First-principles data

r²SCAN+rVV10 predicts that Sr₃SnI₈ in No. 166 has a lowest optical phonon frequency of 12 1/cm and a maximum vibrational wavenumber of 161 1/cm.
HSE06, on the structure from r²SCAN, of the electrons alone, at long wavelengths gives NaBaLuF₆ in No. 149 a n (HSE06) of 1.401 and an optical birefringence from the HSE06 hybrid functional of 0.001.
r²SCAN+U+rVV10 gives TlCrO₂ in No. 166 a density of 9.28 g/cc and an electronic DOS g(E_F) of 0.23 per eV per atom.
r²SCAN+rVV10 predicts that NaNbS₃ in No. 33 has a DOS effective mass of electrons m_de of 1.09 m_e, a smallest principal value of the conduction-band effective mass tensor of 0.45 m_e, a heaviest principal electron mass of 1.61 m_e, an interband spacing to the next-higher band at the electron band edge of 0.19 eV, a hole density-of-states effective mass of 1.49 m_e and a smallest principal effective mass of holes of 0.71 m_e.
r2SCAN predicts that HfAu₄ in No. 87 has an average volume per atom of 17.8 Å3/atom.
r2SCAN gives WReC in No. 186 an average volume per atom of 12.0 Å3/atom.
HSE06 with spin-orbit coupling where it matters predicts that ZrSeS in No. 11 has a conduction-band effective mass of 0.73 m_e.
r²SCAN+rVV10 predicts that BaMo₃S₃ in No. 176 has a density of 6.09 g/cc, an E_compound − E_competing phases of 70 meV per atom, an atomisation energy per atom of 5.30 eV atom⁻¹ and an electronic DOS g(E_F) of 0.31 per eV per atom.
HSE06 gives RbN₃ in No. 12 a computed electronic band gap of 5.75 eV.
a learned potential predicts that RhPdBe₂ in No. 225 (pair: Pd Rh) has a minimum ΔE_swap for one atom pair (MLIP energies and geometries, no DFT relaxation) of -0.02 eV and a lowest alternative site-ordering energy with the crystal as zero, by MLIP on cells optimised with the MLIP and not DFT (smallest cells, or any cell when clearly below zero) of -7 meV per atom.
r²SCAN+rVV10 predicts that Si₃(BO₃)₄ in No. 220 has a static ε_r of 3.6.
r²SCAN+rVV10 predicts that NaAuTe in No. 62 has a frequency of the softest optical mode at the Brillouin-zone center of 17 1/cm and a maximum phonon frequency ω_max at Γ (with NAC) of 203 1/cm.
PBEsol gives Os2Be in I4/mcm a net magnetization of 0.00 μB/atom.
r2SCAN gives RaTeI in No. 100 a formation energy from the elements of -1.71 eV atom⁻¹.
G0W0 with spin-orbit coupling gives BeAl₂Po₄ in No. 82 a computed electronic band gap of 1.17 eV.
HSE06 predicts that K₂Na₂Ag₂Se₃ in No. 107 has a computed smallest direct gap of 1.63 eV, a density of 4.04 g/cc and an E_compound − E_competing phases of 50 meV per atom.
In experiments on ScIr (Pm-3m), the formation enthalpy is -179.4 kJ/mol, or -0.9297 eV/atom (powder, direct synthesis calorimetry). r2SCAN gives CsCl-type ScIr a formation energy from the elements of -1.12 eV atom⁻¹.
r²SCAN+rVV10 predicts that Cs₂Si₂Te₅ in No. 15 has a net magnetization of 0.00 μB/atom.
r2SCAN gives wurtzstannite Cu₂CdGeS₄ a formation energy from the elements of -0.52 eV atom⁻¹.
r2SCAN predicts that YCoSi2 in Cmcm has a computed electronic band gap of 0.00 eV.
r²SCAN+rVV10 predicts that Ba₂PtTe in No. 225 has a static ε_r of 50.5.
HSE06 predicts that perovskite CsCdF₃ has a computed smallest direct gap of 6.71 eV.
As measured, ThGa2 (P6/mmm) has a volume of 22.17 Å³/atom (diffraction). r2SCAN predicts that ThGa₂ in No. 191 has an average volume per atom of 22.2 Å3/atom.
As measured, YPtIn (P-62m) has a band gap of 0 eV (a metal, no gap). r2SCAN predicts that YPtIn in No. 189 has a computed electronic band gap of 0.00 eV.